First-principles data

Compound & Symmetry & Case & Theory & Remark & Result & observed \\
\hline
Ag2 As1 Cu1 Se4 & #82 & - & r²SCAN & - & D$_{calc}$ 5.72 g/cm³; E$_{compound}$ − E$_{competing}$ phases 20 meV/atom; cohesion energy 2.96 eV atom⁻¹ & - \\
C4 Ca1 Cr4 & #87 & - & r²SCAN & - & heat of formation -0.07 eV atom⁻¹ & - \\
As1 Gd1 O3 & #14 & - & HSE06 & - & calculated direct gap E$_{g}$^dir 4.06 eV & - \\
Al1 Se3 Si1 & #162 & - & r2SCAN+rVV10 & - & bulk elastic modulus 37 GPa & - \\
C1b MnNiSb & - & - & r2SCAN+DMFT at 600 K with a fixed double counting, paramagnetic & - & PM-state E$_{gap}$ (DMFT) 0.0 eV; highest DMFT-calculated instantaneous local moment along the quantization axis 3.85 Bohr magnetons; largest screened local moment along one axis from paramagnetic DMFT 3.72 Bohr magnetons & band gap = 0 eV (C1_b half-Heusler, metallic, no gap) \\
Be2SeS & R3m & - & r²SCAN & - & heat of formation -1.06 eV atom⁻¹ & - \\
Bi2 Cl1 La1 O4 & #14 & - & DD-r2SCANH with spin-orbit coupling & - & DD-r2SCANH minimum direct gap minus fundamental gap 0.00 eV & - \\
VTe$_{2}$ (vanadium(IV) telluride) & #12 & - & r2SCAN+rVV10 & - & cell volume per atom 25.9 Å^3/atom & volume = 24.47 Å³/atom (diffraction) \\
Si1 Te1 Y2 & #141 & - & HSE06 & - & calculated electronic band gap 0.00 eV & - \\
B2 Mn2 Si1 & #65 & - & PBEsol+DMFT at 600 K with a fixed double counting, paramagnetic & - & PM-state E$_{gap}$ (DMFT) 0.0 eV; ratio of the DMFT effective mass to the band mass 2.67; γ$_{DMFT}$ per f.u. 47.0 mJ/(mol K²); highest DMFT-calculated instantaneous local moment along the quantization axis 2.10 Bohr magnetons; largest screened local moment along one axis from paramagnetic DMFT 0.98 Bohr magnetons & - \\
Sr16V8O31 & P1 & - & r2SCAN+U & - & cell volume per atom 13.6 Å^3/atom & - \\
Y2Ru2O7 & Fd-3m & bands: r2scan, kelvin: 600 & r2SCAN+DMFT on the frontier bands at 600 K, paramagnetic & - & band gap in the paramagnetic state (frontier-band DMFT) 1.2 eV; long-lived local moment along one axis from paramagnetic DMFT on the frontier bands 2 Bohr magnetons & - \\
ScV3O9 & C2/c & - & r²SCAN & - & cell volume per atom 16.4 Å^3/atom & - \\
L12 Fe$_{3}$Ga(110) & - & - & r²SCAN & - & work function 4.13 eV & - \\
Ag3 P1 Se4 & #31 & - & G0W0 from r2SCAN & - & calculated E$_{g}$,dir − E$_{g}$ (G0W0, no excitonic effects) 0.20 eV & - \\
BiCu3Mn4O12 & Im-3 & (211) surface & r²SCAN & - & surface energy γ 1.36 J/m^2 & - \\
ordered HgTe$_{0.25}$S$_{0.75}$ & #31 & - & r2SCAN+rVV10 & - & heat of formation -0.18 eV atom⁻¹ & - \\
NH3 & P213 & - & r2SCAN+rVV10 & - & net magnetic moment μ 0.00 Bohr magnetons per atom & - \\
Na$_{3}$AsS$_{4}$ (sodium tetrathioarsenate) & #217 & - & AFQMC on cohesion (against r2SCAN+rVV10) & - & AFQMC correction to the cohesive energy -0.01 eV atom⁻¹ & - \\
Heusler Co$_{2}$TiSn & #225 & - & r²SCAN & - & cell volume per atom 13.9 Å^3/atom & volume = 13.91 Å³/atom (diffraction) \\
Ag1 Cd1 Ga1 Te3(110) & #122 & - & r2SCAN+rVV10 & - & ionization potential 5.43 eV & - \\
half-Heusler YNiBi(100) & #216 & spin-paired calculation & r2SCAN+rVV10 & may be polar & surface energy γ 1.42 J/m^2 & - \\
As1 In1 Se1 & #62 & - & r2SCAN+rVV10 & - & calculated electronic band gap 0.91 eV & - \\
alpha-trilithium hexafluoroaluminate & - & - & r²SCAN & - & bulk elastic modulus 67 GPa & - \\